First-principles data

Task: estimate the r2SCAN result for zircon-type scandium vanadate (space group I41/amd).
Answer: calculated energy band gap 3.0 eV
In experiments on it, the optical gap is 3.49 eV (77 K, lowest band of the luminescence excitation spectrum).